DFT results

Within PBEsol, Al2SSe2 in #9 is found to have a static dielectric constant of 9.5.
Within r²SCAN, SrLaPSe in R3m (-0.8% biaxial strain in the (0001) plane) is found to have a static dielectric constant of 17.9.
NaZr2N3 in P-3m1 was studied in PBEsol, where its static dielectric constant equals 35.3.
SnGeSiO6 in #149 (-3% equibiaxial strain in (0001)) was studied in r²SCAN, where its static dielectric constant equals 10.7.
MgCdSSe in P63mc was studied in PBEsol, where its static dielectric constant equals 8.5.
KLu2F7 in #65 was studied in r²SCAN, where its static dielectric constant equals 11.1.
Within r²SCAN, Na2ThP2 in #164 is found to have a static dielectric constant of 20.2.
ZnTe (sheared by +6.75% between the [001] and [110] axes) was studied in PBEsol (remark: doubtful), where its static dielectric constant equals 11.7. Experimentally, unstrained ZnTe (zincblende, F-43m) has a static permittivity of 10.4.
Within PBEsol, rock-salt CaO in Fm-3m (+5.4% shear strain between [110] and [001]) is found to have a static dielectric constant of 15.9. Measurements on unstrained CaO (Fm-3m) find a static permittivity of 11.1 (infrared dielectric response).
Within r²SCAN+D3(BJ)-ATM, BaSrSb2O4Cl2 in #38 is found to have a static dielectric constant of 10.7.
Within r²SCAN, BaMg2As2O8 in #148 (at 6 GPa) is found to have a static dielectric constant of 8.1.
LuCuSnS3 in #11 was studied in r²SCAN, where its static dielectric constant equals 23.0.
Within r²SCAN, Mg2Si2P3Sb in #5 (remark: doubtful) is found to have a static dielectric constant of 11.1.
wurtz-stannite Cu2ZnSiS4 (under uniaxial strain of +2.25% in the [001] direction) was studied in r²SCAN, where its static dielectric constant equals 8.9.
Within SG4, ilmenite-type ZnTiO3 in #148 (+1.2% equibiaxial strain in (0001)) is found to have a static dielectric constant of 27.5. Experimentally, unstrained ZnTiO3 (R-3) has a static permittivity of 19 (microwave dielectric resonator).
Ca2Sb2O7 in #12 was studied in r²SCAN, where its static dielectric constant equals 9.3.